Calculated properties

Within HSE06, B1 In1 N2 (R-3m, #166) is found to have a calculated VBM–CBM gap of 3.07 eV.
Within r²SCAN, ordered Na0.5Li2.5Sb (R-3m, #166) is found to have a density of 3.35 g/cc and a cohesive energy (E_coh) of 2.47 eV atom⁻¹.
Within r²SCAN, HfH (hafnium monohydride) (P4_2/mmc, #131) is found to have an electron-phonon resistivity at 300 K of 22.1 μΩ-cm.
Within r2SCAN+rVV10, Mg2Pt (Fm-3m) is found to have a volume of 19.9 Å³ per atom.
Within DD-r2SCANH, Cl3 Mg1 Na1 (R3c, #161) is found to have a lowest direct band-to-band transition energy minus band gap in DD-r2SCANH of 0.00 eV.
Within r²SCAN, AcPb2Bi (P4/mmm) is found to have a magnetic moment per atom of 0.00 μ_B/atom.
C2 Mo1 Sc1 (P6_3/m, #176) was studied in r²SCAN, where its calculated VBM–CBM gap equals 0.00 eV.
O4 S1 Sr2 U1 (R-3m, #166) (temperature: 300) was studied in Boltzmann equation in PET-OMat, on a structure that the potential relaxed and DFT didn't, where its off-diagonal share of the lattice thermal conductivity at 300 K in an MLIP-based BTE calculation equals 8 %, its fraction of the scattering of heat-carrying phonons arising from four-phonon (4ph) processes at 300 K in a Boltzmann transport calculation with a machine learning interatomic potential (MLIP) equals 7 % and its phonon MFP at 50% of cumulative κL at 300 K from the Boltzmann transport equation with an MLIP equals 12.7 nm.
Within time-dependent LDA, LaRh2P2 (P4/nmm) is found to have a position of the main maximum of −Im(1/ε) in TD-DFT of 26.2 eV.
Si1 Te1 Th1 (I4/mmm, #139) was studied in r²SCAN, where its modulus of elasticity in shear equals 44 GPa and its Young's modulus equals 111 GPa.
Hf4 Mo1 Pd1 (P4/mmm, #123) was studied in linear response in PBEsol, where its electron-phonon coupling strength equals 1.01.
Within HSE06, layered α-lithium aluminate is found to have a formation enthalpy of -2.84 eV atom⁻¹. In the lab, LiAlO2 (P41212) shows a formation enthalpy of -1190 kJ/mol (298 K, Kubaschewski's thermochemical tables).
Within linear response in r2SCAN, H2 Tc1 Zr2 (I4/mmm, #139) is found to have an electron-phonon coupling strength of 0.39.
Within PBE+D3, TaNbO5 (Pmn21) is found to have a formation enthalpy of -2.72 eV atom⁻¹.
Within r2SCAN+rVV10, P1 Sb1 Te3 (R3m, #160) is found to have a density of 6.07 g/cc, an energy above the lowest-energy combination of other phases of 118 meV/atom and a cohesive energy (E_coh) of 2.72 eV atom⁻¹.
Within r²SCAN, Ge1 K1 S4 Tb1 (P2_1, #4) (remark: 4f levels left out) is found to have a calculated Eg^dir of 2.90 eV.